We ran DFT (PBEsol) on a (100) slab of ScRhCuSi2 (I-4m2) (5.7 Å film) and found that its calculated band-gap energy is 0.00 eV. We ran SevenNet-0 (machine-learned potential) on Mg4Zn4TeSSe6 (Cm) and found that its VRH shear modulus G is 18.42 GPa, its Hill-averaged Young's modulus is 49.16 GPa, its Γ-point frequency of the computational cell's topmost phonon branch is 306.8 cm-1, its ΔH_mix relative to Mg2Zn2SSe3 (R3m) and Mg2Zn2TeSe3 (R3m) is 0.090 meV per atom, its Voigt-Reuss-Hill Poisson ratio ν_VRH is 0.335 and its isotropic aggregate V_P is 4.285 km/s. We ran B3LYP on Ca substituting for Ga in Ga2S2Te (I41md) (4.17% Ca) and found that its calculated maximum bandgap in the neighbourhood of the Fermi energy is 1.684 eV, its calculated E_gap (HOMO-LUMO) is 1.515 eV, its M_tot per cell is 1 Bohr magnetons and its max. atomic spin moment m_s is 0.377 Bohr magnetons. When MgBe3Po4 (P-43m) is calculated with hybrid DFT (HSE06), the calculated band-gap energy is 2.01 eV. When a thin film exposing the (010) face of PbO2 (about 15 Å thick) is calculated with BEEF-vdW, the electron affinity χ is 7.44 eV. When a (0001) slab of Ru (R-3m) (10.7 Å film) is calculated with WC (remark: doubtful: it includes the strain energy of another functional's geometry), the specific surface energy is 2.82 J m⁻². When a (101) slab of BaScAs (P4/nmm) (15.9 Å film) is calculated with optB88-vdW, the work function Φ is 2.45 eV. We ran hybrid DFT (HSE06) on a (11-20) slab of C40 VSi2 (9.8 Å film) and found that its work function Φ is 4.40 eV. As measured, VSi2 (P6422) has a work function of 4.63 eV (photoemission in ultrahigh vacuum). When TlHClBr (Cm) is calculated with DFT (PBEsol), the lowest optical-branch frequency at the BZ center (negative for an imaginary mode) is 58.82 cm-1. When a neutral Sn vacancy in SnPtO4 (P2/m) (24-atom cell) is calculated with DFT (PBEsol) (remark: doubtful: the moment doesn't fit the electron count, so bands are partly filled on this k-mesh), the M_tot per cell is 2.778 Bohr magnetons and the max. atomic spin moment m_s is 0.270 Bohr magnetons. We ran PET-OMAD-S (machine-learned potential) on V9Mo2 (C2/m) and found that its E_f is -0.06 eV/atom. When Ta at the Sc position in LaSc2In3 (P4/mmm) (1 in 8) is calculated with hybrid DFT (HSE06), the ΔE_sub is 2.33 eV.